Simulation summary

In experiments on La2MgO6Ti (P21/c), the volume is 12.10 Å³/atom (diffraction). Within r²SCAN, La2MgO6Ti (R-3, #148) is found to have a cell volume per atom of 12.1 A^3/atom.

Within CHGNet 0.3.0 (machine-learned potential), BCCu2In2Rh4 (I4/mmm, #139) is found to have a cell volume per atom of 13.7 A^3/atom.

CdPb2SSnTe3 (Pm, #6) was studied in PET-MAD-S 1.6 (machine-learned potential), where its cell volume per atom equals 31.2 A^3/atom.

Measurements on CS14 (R-3m) find a volume of 25.30 Å³/atom (diffraction). Within HSE06+D3, CS14 (R-3m, #166) is found to have a cell volume per atom of 27.9 A^3/atom.

In3Ru (P42/mnm, #136) (-1.6% uniaxial strain along [100]) was studied in GGA-PBEsol, where its cell volume per atom equals 21.9 A^3/atom.

Within r²SCAN, Si2Sn3 (R3m, #160) (+0.8% uniaxial strain along [11-20]) is found to have a cell volume per atom of 28.8 A^3/atom.

AlLiNi2 (P4/mmm, #123) was studied in HSE, where its cell volume per atom equals 11.3 A^3/atom.

Within BLYP, Au5Pd (P4/mmm) is found to have a cell volume per atom of 19.0 A^3/atom.

BaBi2Sc2Se7 (R32, #155) was studied in r²SCAN, where its cell volume per atom equals 41.7 A^3/atom.

Within GGA-PBEsol, Co2Cu7 (P-31m) is found to have a cell volume per atom of 11.1 A^3/atom.

MgHF (Pmn21) was studied in HSE, where its cell volume per atom equals 10.6 A^3/atom.

When HgTe (F-43m) is measured, the volume is 33.50 Å³/atom (diffraction). Within LAK, HgTe (mercuric telluride) (P3221, #154) is found to have a cell volume per atom of 38.5 A^3/atom.

Cd2Pb4SSe4Te (C2, #5) (-0.8% biaxial strain in the (100) plane) was studied in GGA-PBEsol, where its cell volume per atom equals 26.6 A^3/atom.

Within r²SCAN, Co5MoPtTa (C2, #5) (remark: doubtful) is found to have a cell volume per atom of 12.4 A^3/atom.

Within HSE, TiIr7 (Fm-3m) is found to have a cell volume per atom of 14.1 A^3/atom.

CaLaSe2 (P4/mmm) (-0.75% biaxial strain in the (001) plane) was studied in HSE, where its cell volume per atom equals 26.9 A^3/atom.